First-principles data

Experimentally, GaN (P63mc) has a density of 6.1 g/cm³ (hexagonal, 293 K) and a = 3.189, c = 5.185 Å (300 K). Calculations on GaN with DFT-PBEsol yield a theoretical density of 6.113 g/cm³, an average distance from each atom to its closest neighbor of 1.946 angstrom, a lattice parameter a of 3.183 angstrom, a length of lattice vector c of 5.185 angstrom and an average nearest-neighbor distance at the 4-coordinate N site of 1.948 angstrom.
With RPBE+D3, we obtain for CsSrF3 (No. 221) a calculated smallest direct gap of 6.790 eV.
With DFT-r2SCAN, we obtain for PdNi (Fd-3m) an average volume per atom of 13.0 Å3/atom.
Experimentally, W (Im-3m) has a volume of 15.85 Å³/atom (diffraction). With EAM (force field), we obtain for W (No. 225) an average volume per atom of 17.5 Å3/atom.